PBEsol gives YGa2 (P6/mmm) (at 4 GPa) a V/N of 19.2 Å³/atom. In experiments on YGa2 (P6/mmm) at ambient pressure, the volume is 21.05 Å³/atom (diffraction).
PBEsol predicts that α-elemental gallium has a V/N of 19.1 Å³/atom. As measured, Ga (Cmce) has a volume of 19.59 Å³/atom (diffraction).
PBEsol gives ordered Ta0.5Nb0.5Si2 (P4/mmm) a V/N of 14.4 Å³/atom.
PBE predicts that fluorite-type vanadium dihydride (-1.5% biaxial strain in the (001) plane) has a V/N of 6.1 Å³/atom. Experimentally, unstrained VH2 (Fm-3m) has a volume of 6.49 Å³/atom (diffraction).
PBEsol predicts that zinc-blende InP (F-43m) (+2.4% uniaxial strain along [111]) has a V/N of 25.8 Å³/atom. Experimentally, unstrained InP (F-43m) has a volume of 25.03 Å³/atom (diffraction).
PBEsol predicts that LaAl4 (I4/mmm) has a V/N of 20.8 Å³/atom.
PBEsol gives AsGaN2 (P-4m2) a V/N of 12.9 Å³/atom.
PBE+D3(BJ) gives rock salt cadmium monosulfide a V/N of 20.4 Å³/atom. Experimentally, CdS (F-43m) has a volume of 24.81 Å³/atom (diffraction).
PBEsol predicts that ordered GaP0.25As0.75 (P-43m) has a V/N of 22.0 Å³/atom.
rigid-ion Morse (force field) predicts that fluorite-type germanium(IV) oxide has a V/N of 8.9 Å³/atom. In the lab, GeO2 (P42/mnm) shows a volume of 9.21 Å³/atom (diffraction).
PBEsol predicts that CaMg2Sb2 (C2/m) has a V/N of 27.9 Å³/atom. Experiment gives CaMg2Sb2 (P-3m1) a volume of 28.51 Å³/atom (diffraction).
PBEsol gives CoCuAl2 (Fm-3m) a V/N of 12.0 Å³/atom.
PBEsol gives BeZnS2 (R3m) a V/N of 16.7 Å³/atom.
PET-OMat-S (machine-learned potential) gives WTiCSi (Pmm2) a V/N of 13.3 Å³/atom.
SevenNet-l3i5 (machine-learned potential) gives HfPtSi (F-43m) (-1.5% biaxial strain in the (111) plane) a V/N of 18.7 Å³/atom. In the lab, unstrained HfPtSi (Pnma) shows a volume of 15.91 Å³/atom (diffraction).
LDA gives rutile zinc(II) fluoride (P42/mnm) (at 6 GPa) a V/N of 10.7 Å³/atom. Experiment gives ZnF2 (P42/mnm) at ambient pressure a volume of 11.55 Å³/atom (diffraction).